Computed values

* hexagonal Hf2In (space group P6_3/mmc): r2SCAN formation energy -0.18 eV per atom
* tetragonal Cs4AuI3 (space group P4/mmm), (110) facet, against: Si: band alignment (HSE06, as a correction to r2SCAN+rVV10) barrier for electrons from silicon by HSE06 2.74 eV, barrier for holes from silicon by HSE06 -0.61 eV, limiting barrier from silicon by HSE06 -0.61 eV
* triclinic Cu7CoW8O32 (space group P1): r2SCAN density 7.79 g/cm³, energy above competing phases 13 meV/atom, cohesive energy 5.70 eV/atom
* CuTi2O5 (space group Cmcm): r2SCAN+U volume 11.4 Å³ per atom
* Bi3SbS6 (space group Pm): r2SCAN+rVV10 computed band gap 1.25 eV
* monoclinic LiV6O7 (space group C2/m): r2SCAN (remark: 91% if the elements aren't told apart) share of the equilibrium shape on its main form of face 65 %
* α-WSi2, (001) facet: r2SCAN work function 4.60 eV [experiment: WSi2 (I4/mmm): work function 4.62 eV]
* Na2TeO4 (space group Pbcn): r2SCAN hole self-trapping energy 1.20 eV, depth of the self-trapped hole's level 2.83 eV
* monoclinic KAgTeS3 (space group P2_1/c), phosphorus dopant on a sulfur site: r2SCAN+rVV10 room-temperature width of the acceptor's emission band 0.34 eV
* trigonal Zr16Co2As17 (space group P-3m1): r2SCAN shear modulus 69 GPa, Young's modulus 176 GPa
* triclinic Ca7Bi2S10 (space group P1): r2SCAN density 3.61 g/cm³, energy above competing phases 28 meV/atom, cohesive energy 4.46 eV/atom
* orthorhombic Ba2IrO5 (space group Pnma): r2SCAN shear modulus 48 GPa, Young's modulus 123 GPa
* hexagonal Ti3AlSnB3 (space group P-6m2): PBEsol net magnetic moment 0.00 μB per atom
* orthorhombic PrNi (space group Cmcm): r2SCAN formation energy -0.23 eV per atom [experiment: formation enthalpy -56.2 kJ/mol (by direct synthesis calorimetry)]
* Pd3Ge2 (space group Pnma): r2SCAN bulk modulus 152 GPa
* orthorhombic BaRu2Si (space group Cmcm): r2SCAN+rVV10 computed band gap 0.00 eV